Simulation summary

chalcopyrite copper gallium diselenide, (110) face, 5.9 Å film by PBEsol → ionization energy 5.33 eV
monoclinic GaAl2As2Sb in Cm by PET-OMAD-S (machine-learned potential) → volume 24.8 Å³/atom
NiMoP2 in P63/mmc by r2SCAN → density of states within about 0.2 eV of the Fermi energy 0.257 states/eV per atom
fluorite-type AuGa2, (110) face, 6.6 Å film by PBE+D3 → work function φ 4.37 eV
Sr4MgZnN4 in Cmmm, neutral Sr vacancy (site 2 of 2), 30-atom cell, from the pure elements by PBEsol (remark: doubtful) → defect formation energy 5.01 eV
ScInAl2S6 in R3, Ge substituting for Al (site 1 of 2), 1 in 8 by PBEsol → theoretical largest energy gap near the Fermi level 0.832 eV, theoretical gap between the highest occupied and lowest unoccupied levels 0.000 eV
ZrMoS3Te in P3m1, Ta substituting for Zr, 1 in 4 by MACE-MPA-0 (machine-learned potential) (remark: doubtful: it includes the strain energy of another functional's geometry) → substitution energy E_sub 0.81 eV
GaAl3N4 in P3m1, neutral Ga-on-Al antisite (site 1 of 3), under +3% of biaxial strain in the (0001) plane, 32-atom cell, from the pure elements by PET-OMat-S (machine-learned potential) → defect formation energy 1.84 eV
TaNbC in P3m1, (11-20) surface, 7.8 Å film by r2SCAN → surface energy σ 3.44 J m-2
InAl5N6 in Cm, neutral Al vacancy (site 1 of 5), 36-atom cell by BLYP → total magnetic moment per cell 3 μ_B, largest local magnetic moment (spin contribution) 0.554 μ_B
ilmenite-type lithium tantalate by LDA (remark: doubtful: it includes the strain energy of another functional's geometry) → E_f -2.97 eV atom⁻¹ [experiment: LiTaO3 (rhombohedral, R3c): formation enthalpy -1416 kJ/mol, or -2.935 eV/atom (powder, 298 K, oxide melt solution calorimetry with thermochemical cycle)]
L12 Ni3Fe in Pm-3m, (111) face, 4.0 Å film by PBEsol (remark: doubtful) → density of states within about 0.2 eV of the Fermi energy 1.184 states/eV per atom
trigonal Si3CGe2 in P3m1, (11-20) face, 7.2 Å film by PET-OMat-S (machine-learned potential) → surface energy σ 0.58 J m-2
rhombohedral ordered Al0.5In0.5N in R-3m, (11-20) face, 4.6 Å film by PBE → work function φ 4.55 eV
tetragonal NbCoSn intermetallic in I-4m2, substitutional Fe on the Co site, under -1.5% of biaxial strain in the (001) plane, 1 in 8 by PBEsol (remark: doubtful) → total magnetic moment per cell 0.957 μ_B
orthorhombic platinum nickel germanide PtNiGe2 in Pmn21, (100) face, 7.3 Å film by PBE → work function φ 4.64 eV